We ran r2SCAN+rVV10 on ScPbNaCl6 in P-31c and found that its volume is 26.7 Å³/atom.
We ran r2SCAN on Al2AuCu6 in P-1 and found that its volume is 12.8 Å³/atom.
When C18H10O4 (P-1) is measured, the volume is 10.14 Å³/atom (173 K, diffraction). We ran r2SCAN+rVV10 on C18H10O4 in P-1 and found that its volume is 9.6 Å³/atom.
We ran r2SCAN on ZrHf3C4 in Pm-3m and found that its volume is 12.6 Å³/atom.
When Pu2LiCs3Br9 in P-3m1 is calculated with r2SCAN+U, the volume is 37.5 Å³/atom.
When YLaGe in I4/mmm is calculated with r2SCAN, the volume is 28.7 Å³/atom.
We ran r2SCAN on LaPt2Zn9 in I41/amd and found that its volume is 16.1 Å³/atom.
We ran r2SCAN on Au12Y2Si7 in P-3 and found that its volume is 18.1 Å³/atom.
We ran r2SCAN on Zn2MnSc8 in C2/m and found that its volume is 21.4 Å³/atom.
We ran r2SCAN+U on Ca2PbNpO6 in R3 and found that its volume is 15.6 Å³/atom.
When BiLa2F11 in Ibam is calculated with r2SCAN, the volume is 17.7 Å³/atom.
We ran r2SCAN+rVV10 on CsNpRuS3 in P21/m and found that its volume is 27.7 Å³/atom.